Computed values

orthorhombic CuHfLiS$_{4}$Zn (P222, no. 16), -1% [010] uniaxial strain | HSE06 | average volume per atom: 20.6 Å^3/atom
tetragonal FeNb$_{5}$ (P4/mmm, no. 123) | PBEsol | average volume per atom: 16.2 Å^3/atom
orthorhombic CdHfMgO$_{4}$ (Imma, no. 74) | PBEsol | average volume per atom: 12.7 Å^3/atom
monoclinic HfS$_{4}$Sn (C2/m, no. 12), biaxial ε$_{∥}$ = -3%, (100) plane | HSE06+D3 | average volume per atom: 22.3 Å^3/atom
cubic perovskite BaO$_{3}$Si | MS2 | average volume per atom: 11.0 Å^3/atom
monoclinic Ba$_{2}$BiO$_{6}$Ta, biaxial ε$_{∥}$ = +1.5%, (010) plane | r2SCAN | average volume per atom: 16.1 Å^3/atom
Pb2MgSnS4 (Pmm2) | PBEsol | average volume per atom: 23.3 Å^3/atom
tetragonal SnTaTi$_{2}$ (P4$_{2}$/mmc, no. 131), biaxial ε$_{∥}$ = +2%, (001) plane | r²SCAN+SOC | average volume per atom: 18.6 Å^3/atom
trigonal Na$_{2}$S$_{2}$Sr (P$\bar{3}$m1, no. 164) | MS0 | average volume per atom: 24.5 Å^3/atom
orthorhombic CdMg$_{2}$S$_{2}$Te (Cmc2$_{1}$, no. 36), biaxial ε$_{∥}$ = +1.5%, (001) plane | HSE06 | average volume per atom: 27.0 Å^3/atom
rhombohedral AgO$_{2}$Tl (R$\bar{3}$m, no. 166) | LDA | average volume per atom: 15.9 Å^3/atom
Au5Al (P4/mmm), +1.6% biaxial strain in the (001) plane | SevenNet-l3i5 (machine-learned potential) | average volume per atom: 18.1 Å^3/atom
trigonal Hf$_{3}$S$_{4}$SeTe (P3m1, no. 156), biaxial ε$_{∥}$ = +0.8%, (0001) plane | r²SCAN+D3(BJ) | average volume per atom: 24.2 Å^3/atom
W2Ru3Ni (Cm) | PET-MAD-S 1.6 (machine-learned potential) | average volume per atom: 14.0 Å^3/atom
hexagonal InN$_{2}$Zr$_{3}$ (P6$_{3}$/mmc, no. 194), under 16 GPa | PET-OMAD-S (machine-learned potential) | average volume per atom: 14.0 Å^3/atom
C4Cl6Ge2O4Ru (P21/c), at 2 GPa | r²SCAN+rVV10 | average volume per atom: 18.9 Å^3/atom; vs experimental value: C4Cl6Ge2O4Ru (P21/c) at ambient pressure: volume = 22.58 Å³/atom (diffraction)